crystal & symmetry & case & theory & remark & result & expt. \\
\hline
Cd2Zn5O7 & R3m & N substituting for O (site 5 of 7), 14.3% N & DFT (PBE) & - & lattice constant a 3.325 Å; lattice constant c 58.86 Å; mean distance from the doped site to its 4 nearest neighbours 2.004 Å; change in volume per atom -0.558 % & - \\
Cu2ZnGeSe4 & I-4 & Mn substituting for Cu (site 1 of 2), 10% Mn & DFT-LDA & - & lattice constant a 5.520 Å; lattice constant c 10.97 Å; mean distance from the doped site to its 4 nearest neighbours 2.398 Å; change in volume per atom 0.940 % & - \\
trigonal In4Se3S & No. 156 & Pb_{In} center (site 4 of 4), 25% Pb doping, +1% biaxial strain in the (0001) plane & PBE+D3(BJ) & - & lattice constant a 4.035 Å; lattice constant c 16.23 Å; mean distance from the doped site to its 4 nearest neighbours 2.927 Å; change in volume per atom -1.628 % & - \\
trigonal Sc3In2GaN6 & No. 156 & - & DFT (PBEsol) & - & lattice constant a 3.185 Å; lattice constant c 15.50 Å & - \\
Cd2ZnS2Se & Imm2 & - & DFT (PBE) & - & lattice constant a 4.112 Å; lattice constant b 4.146 Å; lattice constant c 17.73 Å; density 4.762 g/cm³; mean distance to the nearest neighbour 2.498 Å; shortest distance between two atoms 2.406 Å & - \\
CrOCl & - & Ni_{Cr} center in a sheet, substitution level 1/8 & DFT (PBEsol) & doubtful & lattice constant a 3.163 Å; lattice constant b 3.799 Å; height between the outermost atoms 5.048 Å; mean distance from the doped site to its 4 nearest neighbours 2.092 Å; change in area per atom -0.809 % & - \\
C15 NbCr2 & No. 227 & Mo_{Nb} center, substitution level 1/8 & DFT (PBEsol) & - & lattice constant a 6.852 Å; mean distance from the doped site to its 16 nearest neighbours 2.862 Å; change in volume per atom -0.726 % & - \\
C54-TiSi2 & - & - & DFT (PBEsol) & - & lattice constant a 4.762 Å; lattice constant b 8.182 Å; lattice constant c 8.498 Å & a = 4.8, b = 8.27, c = 8.55 Å (quoted from Rosenkranz and Frommeyer, on the paper's own axes) \\
monoclinic GeSiO4 & No. 5 & N_{O} center (site 2 of 5), N doping level: 4.17% & DFT (PBE) & - & lattice constant a 7.057 Å; lattice constant b 7.974 Å; lattice constant c 7.059 Å; mean distance from the doped site to its 2 nearest neighbours 1.712 Å; change in volume per atom -0.657 % & - \\
monoclinic Hf3ZrSi4Se2S2 & No. 8 & - & DFT (PBEsol) & - & lattice constant a 7.045 Å; lattice constant b 7.045 Å; lattice constant c 8.965 Å & - \\
cubic GeC7 & No. 215 & - & r2SCAN meta-GGA & - & lattice constant a 3.853 Å & - \\
FeCoNi & I4mm & - & DFT (PBEsol) & - & lattice constant a 2.453 Å; lattice constant c 10.64 Å & - \\
BiScSTe2 & - & isolated sheet & r2SCAN meta-GGA & - & lattice constant a 4.117 Å; height between the outermost atoms 6.813 Å & - \\
rhombohedral IrRu & No. 166 & - & DFT (PBEsol) & - & lattice constant a 2.681 Å; lattice constant c 13.21 Å & - \\
orthorhombic In3PAsSb & No. 44 & - & r2SCAN meta-GGA & - & lattice constant a 4.380 Å; lattice constant b 4.381 Å; lattice constant c 18.53 Å & - \\
trigonal MgF2 & No. 152 & O_{F} center, O doping level: 5.56% & r2SCAN meta-GGA & - & lattice constant a 5.871 Å; lattice constant c 6.516 Å; mean distance from the doped site to its 2 nearest neighbours 1.954 Å; change in volume per atom 1.140 % & - \\
orthorhombic HfZrO4 & No. 51 & - & DFT (PBEsol) & - & lattice constant a 6.454 Å; lattice constant b 3.986 Å; lattice constant c 9.647 Å & - \\
KSrNbPO6 & F-43m & Ta substituting for Nb, 1 in 4 & r2SCAN meta-GGA & - & lattice constant a 7.582 Å; mean distance from the doped site to its 6 nearest neighbours 2.018 Å; change in volume per atom 0.151 % & - \\
orthorhombic Cd2GaTaP4 & No. 25 & Mg_{Ga} center, substitution level 1/4 & DFT (PBEsol) & - & lattice constant a 3.903 Å; lattice constant b 8.095 Å; lattice constant c 5.871 Å; mean distance from the doped site to its 4 nearest neighbours 2.545 Å; change in volume per atom 1.054 % & - \\
rock-salt NbC & - & Sn_{Nb} center, Sn doping level: 25% & DFT (PBE) & - & lattice constant a 4.562 Å; mean distance from the doped site to its 6 nearest neighbours 2.281 Å; change in volume per atom 5.398 % & - \\
orthorhombic AlNbO4 & No. 30 & Co_{Al} center, substitution level 1/4 & DFT (PBEsol) & - & lattice constant a 4.828 Å; lattice constant b 4.599 Å; lattice constant c 5.417 Å; mean distance from the doped site to its 6 nearest neighbours 1.919 Å; change in volume per atom -0.412 % & - \\
tetragonal InGaAl2P4 & No. 111 & - & DFT (PBE) & - & lattice constant a 5.622 Å; lattice constant c 5.599 Å & - \\
rhombohedral ZrTaC2 & No. 166 & - & DFT (PBE) & - & lattice constant a 3.236 Å; lattice constant c 15.94 Å; density 10.21 g/cm³; mean distance to the nearest neighbour 2.272 Å; shortest distance between two atoms 2.251 Å & - \\
orthorhombic TiOBr & No. 59 & - & r2SCAN+rVV10 & - & lattice constant a 3.363 Å; lattice constant b 4.005 Å; lattice constant c 7.958 Å & a = 3.487, b = 3.787, c = 8.529 Å (diffraction, on the paper's own axes) \\